Computed values

MACE-MPA-0 (machine-learned potential) gives ordered Hf$_{0.5}$Zr$_{0.5}$GeO$_{4}$ [I$\bar{4}$, #82] (remark: without LO-TO splitting) a top zone-centre optical mode of 729 cm-1.
PBE predicts that PdFe$_{2}$Co [P$\bar{6}$m2, #187] has a volume per atom of 12.7 Å3/atom.
When LiVAsO5 (Pnma) is measured, the volume is 11.39 Å³/atom (diffraction). SevenNet-0 (machine-learned potential) gives beta-LiVAsO5 a volume per atom of 11.9 Å3/atom.
Experiment gives Cu3NbS4 (P-43m) a volume of 20.80 Å³/atom (294 K, diffraction). PBE gives sulvanite-type Cu$_{3}$NbS$_{4}$ a volume per atom of 21.3 Å3/atom.
PBEsol gives Hf$_{2}$ZrSnO$_{8}$ [P1, #1] a volume per atom of 11.6 Å3/atom.
r2SCAN predicts that Ti$_{3}$Ta$_{3}$Al$_{2}$C$_{4}$ [P3m1, #156] has a density of 8.403 g/cm^3, a mean NN distance of 2.259 Å, a unit cell dimension a of 3.100 Å, a lattice parameter c of 18.73 Å and a mean first-shell distance ⟨R⟩ for the Ta site of 2.190 Å.
PBEsol predicts that ZrTi3O8 [C222] has a formation energy of -3.19 eV/atom.
Measurements on V2O5 (Pmmn) find a band gap of 2.3 eV. r2SCAN predicts that V$_{2}$O$_{5}$ [Cmmm, #65] (remark: doubtful: so small a gap may close between the k-points) has a theoretical band gap of 0.05 eV.